First-principles data

Ti2Cr2GaC3 in P63/mmc
functional: DFT (r2SCAN)
shear modulus: 123 GPa
Young's modulus: 302 GPa

RbSrSb in P4/nmm
functional: r²SCAN+rVV10
bulk modulus: 17 GPa

Bi6RuO12 in P-1
functional: DFT (r2SCAN)
largest atomic moment: 1.06 μB
magnetisation: 0.00 T
lead of parallel spins over the best other order: -5 meV per magnetic atom

Lu₆MgSnO₁₂ in #205, ISPIN = 1
functional: hybrid DFT (HSE06)
volume: 14 Å³ per atom

V₂Mn₂Fe₂Si₅ in #72
functional: DFT (r2SCAN)
density: 5.86 g/cm³
energy above competing phases: 15 meV/atom
cohesive energy: 4.81 eV/atom
states at Fermi level: 0.56 per eV per atom

CrVO3 in P1
functional: r²SCAN+U
calculated band gap: 1.1 eV

sodium ferrite in #152
functional: hybrid DFT (HSE06)
magnetic moment: 0.0 μB per atom
expt.: NaFeO2 (R-3m): saturation moment per atom = 1.25 μB (in a saturating field, pulsed-field magnetization to 25 T)

CaNb4Pd2 in P63/mmc
functional: DFT (r2SCAN)
volume: 20 Å³ per atom

Mn4Al3Si5 in P4mm
functional: DFT (r2SCAN)
calculated band gap: 0.0 eV

MgZnGe2As4 in I-4, light: sun, lifetime: 1, gap: HSE06, bands: semilocal
functional: a photovoltaic cell's simulation (drift-diffusion, with HSE06's gap and AMSET on r²SCAN's bands)
cell efficiency in sunlight: 16.1 %
open-circuit voltage in sunlight: 0.57 V
short-circuit current per watt in sunlight: 383 mA/W
fill factor in sunlight: 74 %

Cu₂IrO₄ in #10
functional: DFT (r2SCAN)
largest atomic moment: 0.57 μB
magnetisation: 0.00 T
size of the spin polarisation at Fermi level: 0.00 %
lead of parallel spins over the best other order: -51 meV per magnetic atom

LaAl2 in Cmmm
functional: DFT (r2SCAN)
shear modulus: 47 GPa
Young's modulus: 113 GPa

InAlSnO5 in C2/m
functional: r²SCAN+rVV10
formation energy: -2.3 eV per atom

Bi2O3 in P62
functional: DD-RSH-CAM with spin-orbit coupling
calculated excess of the least direct gap over the band gap by DD-RSH-CAM: 0.10 eV

Si₄C₄HCl in #156
functional: DFT (r2SCAN)
formation energy: -0.4 eV per atom

Mn₃CuPo₄ in #49, (010) surface, ISPIN = 1
functional: DFT (r2SCAN)
work function: 4.8 eV

Zr₆AlGe in #5
functional: DFT (r2SCAN)
volume: 22 Å³ per atom

CuGaCrO4 in C2/c
functional: r²SCAN+U
density: 5.79 g/cm³
energy above competing phases: 30 meV/atom

BaAg₂SiS₄ in #121
functional: DFT (r2SCAN)
magnetic moment: 0.0 μB per atom

Ga₃Al₁₀O₁₇ in #8
functional: DFT (r2SCAN)
volume: 10 Å³ per atom

HfMn4P2 in P42/mnm
functional: DFT (r2SCAN)
magnetic moment: 0.0 μB per atom

sodium bromate in #161
functional: DFT (r2SCAN)
volume: 15 Å³ per atom
expt.: NaBrO3 (P213): volume = 15.09 Å³/atom (diffraction)

ZrGaSi₂ in #63
functional: DFT (r2SCAN)
formation energy: -0.4 eV per atom

FeSb₂O₄ in #135
functional: r²SCAN+U+rVV10
density: 5.52 g/cm³
energy above competing phases: -9 meV/atom
expt.: density = 5.53 g/cm³ (schafarzikite, single crystal)